DFT results

orthorhombic GeSiO4 (Cmmm), [100] axis strained uniaxially by -2%
functional: PW91
calculated minimum direct energy gap: 3.165 eV

triclinic CrSr2N3 (P-1), at p = 12 GPa
functional: MS2
calculated minimum direct energy gap: 1.082 eV

orthorhombic SnSiO4 (Cmmm), -1% isotropic strain within the (001) plane
functional: r2SCAN meta-GGA
calculated minimum direct energy gap: 3.200 eV

PbGeBr2I2 (R-3m)
functional: GGA-PBEsol
calculated minimum direct energy gap: 1.351 eV

rhombohedral AlInN2 (R3m)
functional: GGA-PBEsol
calculated minimum direct energy gap: 0.693 eV
experimental value: Al0.5In0.5N (alloy, wurtzite, P63mc): optical gap 2.56 eV (film, sputtered on sapphire, degenerate n-type 10^20-10^21 cm-3, Burstein-Moss shifted)

trigonal Al2GaP3 (P3m1)
functional: GGA-PBE
calculated minimum direct energy gap: 1.972 eV

rutile MgF2 (P42/mnm), -4.5% uniaxial strain along [100], other dimensions held
functional: GW (G0W0 from PBE)
calculated minimum direct energy gap: 11.72 eV
experimental value: unstrained MgF2 (P42/mnm): band gap 12.4 eV (reflectance)

w-BN, +1.5% biaxial strain parallel to (0001), zero out-of-plane strain
functional: mBJ
calculated minimum direct energy gap: 9.335 eV
experimental value: BN (hexagonal layered, P63/mmc): smallest direct gap 6.36 eV (film, 300 K, photocurrent excitation spectroscopy)